DFT results

[DFT (LDA)] pyrite-type magnesium fluoride, under 2 GPa pressure: theoretical energy band gap = 7.18 eV [expt.: MgF2 (P42/mnm) at ambient pressure: band gap 12.4 eV (reflectance)]
[r2SCAN+D3(BJ)] 1T-zirconium ditelluride [P3̄m1, no. 164], +3% strain applied along the [112̄0] axis: N(E) within ~0.2 eV of E_F = 0.191 states/eV per atom, mean magnitude of the group velocity on the Fermi surface = 3.635 10⁵ m/s, strain-induced change in total energy = 5.694 meV per atom, uniaxial stress (tension positive) = 1.975 GPa
[r2SCAN+rVV10] Ba₂AlNbO₆ (barium aluminum niobate) [Fm3̄m, no. 225] (remark: doubtful): hole effective mass m_h* harmonically averaged over directions = 1.223 m_e
[DFT (LDA)] Ga₅AlPSb₅ [P3m1, no. 156] (remark: doubtful: it includes the strain energy of another functional's geometry): ΔE_f = -0.12 eV atom⁻¹
[DFT-PBEsol] MgZnO₂ [P6₃mc, no. 186]: theoretical energy band gap = 1.66 eV [expt.: Mg0.5Zn0.5O (alloy): band gap 4.5 eV (film, metastable solid solution)]
[rVV10] SiSSe [C2/m, no. 12]: lowest optical-branch frequency at the BZ center (negative for an imaginary mode) = 63.11 cm⁻¹
[PET-OMAD-S (machine-learned potential)] MgGa₂Ge [P4/mmm, no. 123]: incompressibility = 59 GPa
[DFT-PBEsol] Sc₂TiMnAu₈ [I4/mmm, no. 139]: elastic tensor component C13 = 114.9 GPa, elastic tensor component C33 = 264.1 GPa, elastic tensor component C44 = 63.43 GPa, maximum local spin moment = 4.031 Bohr magnetons, isotropic Poisson ratio (VRH) = 0.360, longitudinal acoustic velocity (polycrystalline average) = 3.838 km s⁻¹
[DFT (r2SCAN)] ScAlN₂ [P3m1, no. 156], -1.5% strain applied along the [112̄0] axis: V/N = 12.3 Å³/atom
[DFT (LDA)] SrLi₂Te₂ [I4/mmm, no. 139] (remark: without LO-TO splitting): maximum zone-center phonon frequency (no LO-TO splitting) = 385 cm⁻¹
[HSE12s] TaNiAs [P63/mmc]: theoretical energy band gap = 0.00 eV
[DFT (LDA)] Al₅P₂As₃ [I4̄m2, no. 119], under 1.5 GPa pressure: V/N = 21.0 Å³/atom
[DFT-PBEsol] CdHgS₂ [R3m, no. 160], under 4.5 GPa pressure: V/N = 23.5 Å³/atom
[rVV10] CaMgSbI [R3̄m, no. 166]: electron effective mass = 0.37 m_e
[DFT (r2SCAN)] La₄Zn₄AsP₃ [Imm2, no. 44]: crystal density = 6.393 g/cc, average distance from each atom to its closest neighbor = 2.637 Å, a-axis lattice constant = 4.098 Å, lattice constant b = 17.60 Å, lattice parameter c = 7.096 Å, As–neighbour distance averaged over the 3 closest atoms = 2.407 Å
[MACE-MPA-0 (machine-learned potential)] LaEr₂In [P4/mmm, no. 123]: VRH shear modulus G = 27.72 GPa, Young's modulus E in the Hill approximation = 70.56 GPa, elastic tensor component C11 = 86.11 GPa, elastic tensor component C12 = 24.24 GPa, elastic tensor component C13 = 42.41 GPa, elastic tensor component C33 = 75.83 GPa
[DFT (r2SCAN)] KPSSe₂ [Immm, no. 71]: ΔE_f = -0.68 eV atom⁻¹
[DFT-PBEsol] wurtzite cadmium selenide, +1% biaxial strain parallel to (101̄0): V/N = 28.5 Å³/atom [expt.: unstrained CdSe (P63mc): volume 28.05 Å³/atom (diffraction)]
[DFT (r2SCAN)] In₅AlSb₆ [R3, no. 146]: V/N = 34.1 Å³/atom
[DFT-PBEsol] Cd₂HgSSe₂ [P3m1, no. 156]: incompressibility = 54 GPa
[DFT-PBEsol] La₃Sn [Pm3̄m, no. 221]: N(E) within ~0.4 eV of E_F = 1.155 states/eV per atom, VRH shear modulus G = 27.01 GPa, Young's modulus E in the Hill approximation = 68.45 GPa, elastic tensor component C11 = 73.51 GPa, elastic tensor component C12 = 36.80 GPa, elastic tensor component C44 = 34.99 GPa
[rev-vdW-DF2] Co₂SbAsS₂ [P2₁, no. 4], +3% strain applied along the [001] axis: V/N = 15.8 Å³/atom
[PET-OMat-S (machine-learned potential)] MgTiPtCu [F4̄3m, no. 216]: VRH shear modulus G = 42.65 GPa, Young's modulus E in the Hill approximation = 115.0 GPa, elastic tensor component C11 = 150.8 GPa, elastic tensor component C12 = 114.3 GPa, elastic tensor component C44 = 74.38 GPa, isotropic Poisson ratio (VRH) = 0.348
[DFT (LDA)] SnSi₃O₈ [Pmmm, no. 47]: incompressibility = 280 GPa
[HSE12] Ca₂NiSbO₆ [Fm3̄m, no. 225]: V/N = 11.3 Å³/atom
[DFT-PBEsol] LaZrCo₂Pb₂ [P3̄m1, no. 164]: elastic tensor component C33 = 115.6 GPa, elastic tensor component C44 = 60.01 GPa, isotropic Poisson ratio (VRH) = 0.272, longitudinal acoustic velocity (polycrystalline average) = 4.045 km s⁻¹, transverse acoustic velocity v_T in polycrystalline form = 2.262 km s⁻¹, elastic Debye temperature θ_D = 270.8 K
[DFT-PBEsol] ZrCoGe₂ [P4/nmm, no. 129]: elastic tensor component C33 = 189.8 GPa, elastic tensor component C44 = 105.2 GPa, isotropic Poisson ratio (VRH) = 0.244, longitudinal acoustic velocity (polycrystalline average) = 5.709 km s⁻¹, transverse acoustic velocity v_T in polycrystalline form = 3.320 km s⁻¹, elastic Debye temperature θ_D = 438.7 K
[rev-vdW-DF2] Ru₂Al₃ [I4/mmm, no. 139]: V/N = 13.7 Å³/atom
[DFT-PBEsol] TiPt₄ [I4/m, no. 87]: elastic tensor component C33 = 350.9 GPa, elastic tensor component C44 = 119.6 GPa, frequency of the highest optical mode at Γ in the computed cell = 196.7 cm⁻¹, isotropic Poisson ratio (VRH) = 0.338, longitudinal acoustic velocity (polycrystalline average) = 4.602 km s⁻¹, transverse acoustic velocity v_T in polycrystalline form = 2.276 km s⁻¹
[DFT (r2SCAN)] BaSr₃In₄N₄ [I4mm, no. 107]: crystal density = 5.850 g/cc, average distance from each atom to its closest neighbor = 2.249 Å, a-axis lattice constant = 5.576 Å, lattice parameter c = 16.72 Å, Sr–neighbour distance averaged over the 5 closest atoms = 2.754 Å, Ba–neighbour distance averaged over the 5 closest atoms = 2.764 Å
[hybrid DFT (HSE06)] cubic ReO3 [Pm-3m], at 12 GPa: lowest optical-branch frequency at the BZ center (negative for an imaginary mode) = 390.0 cm⁻¹
[EV93] CdHe₂HfF₆ [Fm3̄m, no. 225] (remark: doubtful): hole effective mass m_h* harmonically averaged over directions = 1.015 m_e